Calculated properties

Compound	Space group	Case	Method	Remark	Result	observed
SiC: 4H-SiC with 2 Al and 3 C added, and 2 Si removed, in charge state −1, structure 33b25c	-	-	our DFT code (PBEsol)	-	energy from the start -0.32 eV	-
Au1 La1 Pb1	P6̄2m	without spin polarization	r²SCAN	-	density 11.08 g/cm³; cohesive energy 4.14 eV/atom; states at Fermi level 0.618 per eV per atom	-
Cu4 Mg1 Rh1	Cmmm	-	GGA-PBE	-	formation energy -0.12 eV/atom	-
Po6 Sc1 Zr2	P3̄1m	(0001) surface plane	r2SCAN+rVV10	-	surface energy 0.19 J/m2	-
S1 Sn1 Sr3	Pnma	temperature: 1200	PET-MAD	-	mean linear thermal expansion from 300 K to 1200 K in dynamics under a universal potential 15.8 10⁻⁶/K; largest less least expansion among the cell's axes, from 300 K to 1200 K, in dynamics under a universal potential 11.7 10⁻⁶/K	-
Si: silicon with 2 P added and 3 Si removed, in charge state +1, structure fa2a34	-	-	our DFT code (PBEsol)	-	energy from the start -0.81 eV	-
Al4 Cu2 Te7	C2	-	r²SCAN	-	formation energy -0.48 eV/atom	-
BAs, doped with 10^19.34 cm⁻³ Be, grown at 900 °C with anion share 1	-	-	our DFT code (r2SCAN)	an upper limit	log10 of the compensating charge per cm³ 12	-
Ce1 Cs1 Te4	P4/nbm	-	r2SCAN+rVV10	-	largest atomic moment 0.98 μB; magnetisation 0.00 T; lead of parallel spins over the best other order -2 meV per magnetic atom	-
Br1 Lu1 Te1	Pmmn	-	r2SCAN+D4	-	magnetic moment 0.00 μB/atom	-
germanium(II) sulfide	P4/nmm	-	r2SCAN+D4	-	density 4.02 g/cm³	GeS (amorphous): density = 3.31 g/cm³
cerium nickel borocarbide	I4/mmm	-	r²SCAN	-	volume 11.1 Å³/atom	-
SrHfS3	Pm-3m	-	HSE	-	computed band gap 1.42 eV	-
MgCdTe2 on In2PAs at +0% strain, anion first	-	-	GGA-PBEsol	-	size of the barrier's strain 7.46 %	-
Sc2BBr2	R-3m	-	rev-vdW-DF2	-	formation energy -1.13 eV/atom	-
TbAl₂C₂H	R3̄m	-	r²SCAN	-	volume 12.4 Å³/atom	-
potassium hexafluoronickelate	Fm3̄m	-	r²SCAN	-	formation energy -2.50 eV/atom	formation enthalpy = -1963 kJ/mol (at 298 K, by solution calorimetry)
trizinc diborate	Pnnm	-	r²SCAN	-	magnetic moment 0.00 μB/atom	-
SrPdBi	Pnma	-	r2SCAN+rVV10	-	volume 26.0 Å³/atom	-
Mo3 Na16 O32 W5	P4̄3m	Na self-interstitial	BEEF-vdW	-	binding energy of one added Na atom -2.08 eV; voltage for one added Na atom -2.08 V; volume that one added Na atom takes up 23.6 Å³; change of the cell's net moment with one Na atom added 1 μB; voltage at which the first Na enters -2.08 V	-
Hf1 Li1 Mg1 Pd1	P4/nmm	-	GGA-PBEsol	-	volume 18.5 Å³/atom	-
3C-SiC(111) C face with a mixed CN/As (2:1) termination at a strain of −3%	-	-	GGA-PBEsol	-	grafting energy 0.442 eV per site	-
Al2 Ba2 Ca1 Si2	Immm	-	GGA-PBE	-	density 3.46 g/cm³; energy above competing phases 32 meV/atom; cohesive energy 3.47 eV/atom; states at Fermi level 0.34 per eV per atom	-
MgOs	P4/nmm	(001) surface	GGA-PBE	-	surface energy 0.65 J/m2	-
B1 barium monotelluride	-	-	HSE	-	computed least direct gap 2.71 eV	-
Fe1 P4 Si4	P1	-	HSE	-	computed band gap 1.85 eV	band gap = 1.18 eV (powder, diffuse reflectance)
BMe(CF3)(SMe), 300 °C	-	-	B3LYP-D3(BJ) saddle energies with OrbMol vibrations in transition-state theory and a hole-coating simulation	-	log10 of the exposure that coats the hole, in Pa·s 3.99; log10 of the slower surface's coated share -0.04	-
ordered Cs₀.₂₅K₀.₇₅Se	C2	-	r2SCAN+rVV10	-	formation energy -1.09 eV/atom	-
VV⁰ in 3C-SiC, 1.1% ¹³C and 4.7% ²⁹Si	-	-	VASP (PBE) and PyCCE	-	contact coupling a of ¹³C at C1 48.0 MHz; nuclear memories per centre 0.663; Ramsey time T2* 2.27 µs	-
TlBe2F5	P321	-	HSE	-	computed band gap 5.93 eV	-
Li1 O4 Rb2 V1	Cmc2₁	-	r²SCAN	-	electron self-trapping energy 0.89 eV; depth of the self-trapped electron's level 2.00 eV; depth of the level of an electron self-trapped on V 2.00 eV	-
VFeAs2	Pmn21	-	r²SCAN	-	density 7.15 g/cm³; cohesive energy 4.12 eV/atom; states at Fermi level 0.246 per eV per atom	-